DFT results

ScYN2 (space group I41/amd) was studied in DFT-PBEsol, where its formation energy equals -1.9 eV/atom.
Within DFT-PBEsol, PbZnS2 (space group P3m1) is found to have a lattice constant a of 3.821 Å, a lattice constant c of 19.32 Å, a density of 6.867 g/cm³ and a mean distance to the nearest neighbour of 2.668 Å.
Pb2NbTiO6 (space group P4mm) was studied in MACE-MPA-0 (machine-learned potential), where its bulk modulus equals 59 GPa.
Within PBE+D3(BJ), SbVSe4 (space group P-6m2) (spins ferromagnetic) is found to have a volume of 22 Å³/atom.
Within PET-OMat-S (machine-learned potential), Mg3Cd4SeTe6 (space group Cm) (remark: without LO-TO splitting) is found to have a highest zone-center phonon frequency of 268 cm-1.
When SiCu3 (phase not stated) is measured, the formation enthalpy is -13.6 kJ/mol. SiCu3 (space group Pm-3m) was studied in DFT-PBE, where its formation energy equals 0.0 eV/atom.
Within DFT-PBEsol, GeSi9 (space group I-4) is found to have an elastic constant C13 of 60.53 GPa, an elastic constant C33 of 153.0 GPa, an elastic constant C44 of 73.17 GPa, a Poisson's ratio (Hill average) of 0.227, a Vickers hardness (empirical estimate) of 9.187 GPa and a longitudinal speed of sound in a polycrystal of 8.049 km/s.
MgZn3O4 (space group P-4m2) (+4.5% uniaxial strain along [110], other dimensions held) was studied in MACE-MPA-0 (machine-learned potential), where its lowest optical phonon at the zone centre (negative if imaginary) equals 101.4 cm⁻¹.
Within rSCAN, ZnHgSeTe (space group R3m) is found to have a volume of 29 Å³/atom.
Experiment gives unstrained InN (phase not stated) a band gap of 0.7 eV (typical value). Within DFT-PBEsol, B1 InN (-0.75% uniaxial strain along [001]) is found to have a calculated band gap of 0.0 eV.
In the lab, unstrained ZnSe (F-43m) shows a volume of 22.76 Å³/atom (diffraction). zinc-blende ZnSe (space group F-43m) (+2% biaxial strain in the (001) plane) was studied in RPBE+D3, where its volume equals 23 Å³/atom.
In2Ga2As3Sb (space group R3m) was studied in SevenNet-l3i5 (machine-learned potential), where its volume equals 28 Å³/atom.
W4C3 (space group R-3m) was studied in DFT-PBEsol, where its calculated band gap equals 0.0 eV.
In experiments on unstrained HfO2 (phase not stated), the density is 10.2 g/cm³. tetragonal HfO2 (+2% uniaxial strain along [001]) was studied in DFT-PBEsol, where its lattice constant a equals 3.557 Å, its lattice constant c equals 5.247 Å, its density equals 10.53 g/cm³, its mean distance to the nearest neighbour equals 2.059 Å, its shortest distance from Hf to its first shell of neighbours equals 2.059 Å and its longest distance from Hf to its first shell of neighbours equals 2.384 Å.
Within PET-OMAD-S (machine-learned potential), Na6SiWO8 (space group P2) (+1% biaxial strain in the (100) plane) is found to have a volume of 12 Å³/atom.
A sheet of SnSSe was studied in DFT-PBEsol, where its mean in-plane Young's modulus of the sheet equals 65.48 N/m.
Cs2NaCoF6 (space group R-3m) (+0.5% biaxial strain in the (0001) plane) was studied in r²SCAN+rVV10, where its largest spin moment on one atom equals 3.117 μB, its energy relative to the unstrained cell equals 0.203 meV/atom and its mean in-plane stress, positive in tension equals 0.381 GPa.
Pt2Ni2GeSi3 (space group Pm) (+2% biaxial strain in the (010) plane) was studied in DFT (LDA), where its density of states within about 0.2 eV of the Fermi level equals 0.366 states/eV per atom.
A nanosheet of BiSb5Se3Te6 was studied in GLLB-SC, where its calculated band gap equals 1.2 eV.
Within DFT-PBEsol, HgZnTe2 (space group P3m1) is found to have a volume of 31 Å³/atom.
Within revPBE+D3(BJ), Al4Se3S (space group P3m1) (+3% biaxial strain in the (0001) plane, other dimensions held) is found to have a calculated band gap of 1.1 eV.
When InAs (F-43m) is measured, the bulk modulus is 58 GPa (300 K). Within DFT-PBEsol, wurtzite InAs (space group P63mc) is found to have a bulk modulus of 55 GPa.
TlAlPAs (space group Pmm2) was studied in GW (G₀W₀@PBE), where its calculated smallest direct gap equals 0.553 eV.
Within DFT-PBEsol, FeCoB2 (space group Pmn21) is found to have a formation energy of -0.4 eV/atom.
Within DFT-PBEsol, Hf2Zr2C3N (space group R-3m) is found to have a density of states within about 0.2 eV of the Fermi level of 0.151 states/eV per atom.
When MoGe2 (Pnma) at ambient pressure is measured, the volume is 15.65 Å³/atom (diffraction). Within DFT-PBE, β-MoGe2 (space group I4/mmm) (at 3 GPa) is found to have a volume of 15 Å³/atom.
CsGeIBr2 (space group P4/mmm) was studied in DFT-PBE, where its formation energy equals -1.1 eV/atom.
Within rigid-ion Morse (force field), Mg2GeSiO6 (space group R3) (+1% biaxial strain in the (0001) plane) is found to have a volume of 10 Å³/atom.
Within DFT-PBE, a nanosheet of WMo3S8 (+1.5% uniaxial strain along a shortest lattice vector) is found to have a hole mass (harmonic mean over directions) of 2.448 m_e.
TiSiO4 (space group C2) (+4.5% uniaxial strain along [001]) was studied in DFT (r2SCAN), where its volume equals 18 Å³/atom.
TaNb5N6 (space group R32) (at 9 GPa) was studied in DFT-PBE, where its density of states within about 0.4 eV of the Fermi level equals 0.115 states/eV per atom.
ZrSiC2 (space group P63mc) (-0.75% uniaxial strain along [0001]) was studied in HSE06@PBE, where its calculated band gap equals 1.6 eV.